Simulation summary

At the GGA-PBEsol level, ordered AlAs$_{0.75}$Sb$_{0.25}$ (space group P3m1) (remark: without LO-TO splitting) shows a top optical phonon of 374 cm⁻¹.
At the MACE-MPA-0 (machine-learned potential) level, AgCo$_2$W (space group P4/mmm) (at the lattice parameters of TaCo$_2$Ag) (remark: without LO-TO splitting) shows a top optical phonon of 225 cm⁻¹.
According to PET-MAD-S 1.6 (machine-learned potential), c-BAs (+1.2% [111] uniaxial strain) (remark: without LO-TO splitting) has a top optical phonon of 674 cm⁻¹. As measured, unstrained BAs (zinc blende, F-43m) has a highest zone-centre phonon of 697.7 cm⁻¹ (single crystal, Raman spectroscopy).
At the EAM (force field) level, Al$_5$TaTi$_2$ (space group P4/mmm) (remark: without LO-TO splitting) shows a top optical phonon of 289 cm⁻¹.
At the vdW-DF2 level, Ca$_2$NCl (space group R-3m) (at the lattice parameters of Sr$_2$NCl) (remark: without LO-TO splitting) shows a top optical phonon of 349 cm⁻¹.
At the GGA-PBEsol level, KLuS2 (space group R-3m) (remark: without LO-TO splitting) shows a top optical phonon of 281 cm⁻¹. In the lab, it shows a highest zone-centre phonon of 287 cm⁻¹ (single crystal, 300 K, Raman).
At the r²SCAN level, NaCl-type LiI (remark: without LO-TO splitting) shows a top optical phonon of 133 cm⁻¹. In the lab, LiI (Fm-3m) shows a highest zone-centre phonon of 144 cm⁻¹ (film, far-infrared transmission).
According to PET-MAD-S 1.6 (machine-learned potential), PbNb2O6 (space group P-31m) (remark: without LO-TO splitting) has a top optical phonon of 726 cm⁻¹.
At the GGA-PBE level, 3R-AlCuO$_2$ (remark: without LO-TO splitting) shows a top optical phonon of 730 cm⁻¹. Measurements on it find a highest zone-centre phonon of 767.2 cm⁻¹ (rhombohedral delafossite, Raman spectroscopy).
At the GGA-PBE level, zinc-blende BeS (space group F-43m) (+3% uniaxial strain along [111], other dimensions held) (remark: without LO-TO splitting) shows a top optical phonon of 545 cm⁻¹.
At the PET-OMat-S (machine-learned potential) level, CoTe (space group P6$_3$/mmc) (remark: without LO-TO splitting) shows a top optical phonon of 215 cm⁻¹.
According to r²SCAN, WTiGe$_2$ (space group P4mm) (remark: without LO-TO splitting) has a top optical phonon of 343 cm⁻¹.
According to GGA-PBEsol, ordered Ta$_{0.75}$Nb$_{0.25}$C (space group Pm-3m) (remark: without LO-TO splitting) has a top optical phonon of 619 cm⁻¹.
At the GGA-PBEsol level, CdPdF$_6$ (space group R-3) (remark: without LO-TO splitting) shows a top optical phonon of 581 cm⁻¹.
According to PET-OMAD-S (machine-learned potential), InTa$_3$C (space group Pm-3m) (remark: without LO-TO splitting) has a top optical phonon of 705 cm⁻¹.